| crystal | space group | case | functional | average volume per atom [Å³/atom] | measured |
|---|---|---|---|---|---|
| tungsten diselenide | P-6m2 | at 8 GPa | GFN1-xTB (tight binding) | 19 | WSe2 (P63/mmc) at ambient pressure: volume = 20.15 Å³/atom (diffraction) |
| O₄WY | Cmmm | ε_biax = +3% in the (010) plane | r2SCAN meta-GGA | 14 | - |
| Ga₂Ti₃ | P4/mbm | - | DFT-LDA | 15 | - |
| Sn5C4O | R-3m | - | r2SCAN meta-GGA | 14 | - |